First-principles data

Calculations on RbSbClF3 (Pbca) with DFT-r2SCAN yield a ΔEf of -2.44 eV atom⁻¹.

Calculations on Mg2RhGe (F-43m) with DFT-r2SCAN yield a volume per atom of 15.6 Å^3/atom.

With DFT-r2SCAN, we obtain for Zr5C3Bi2 (R-3m) a K0 of 139 GPa.

Calculations on ordered Hf0.5Zr0.5O2 (P2_1) with DFT-r2SCAN yield a ρ of 8.20 g/cm^3, a decomposition energy ΔEd (compound minus competing phases) of 19 meV per atom and an atomisation energy per atom of 7.66 eV atom⁻¹.

Calculations on Y20CoSi11 (Amm2) with DFT-r2SCAN yield a largest atomic magnetic moment of 1.59 μ_B, a saturation magnetisation μ_0M_s of 0.00 T, a magnitude of the spin polarization at the Fermi level of 0.00 % and an E(lowest non-FM order) − E(FM) of -8 meV per magnetic atom.

Calculations on zinc aluminum telluride (I-4) with r2SCAN+rVV10 yield a ρ of 4.89 g/cm^3, a decomposition energy ΔEd (compound minus competing phases) of -21 meV per atom and an atomisation energy per atom of 3.28 eV atom⁻¹. In experiments on it, the density is 4.95 g/cm³ (defect chalcopyrite, structure uncertain).

With HSE06+D3, we obtain for HfGeTe4 (Cmc2_1) a calculated E_gap of 0.59 eV. Experimentally, HfGeTe4 (Cmc21) has an optical gap of 0.6 eV (assuming an indirect gap, at room temperature, from a Tauc plot of absorption).

With DFT-r2SCAN, we obtain for the (21-31) surface of Hf7N (R-3) a specific surface energy of 1.92 J/m^2.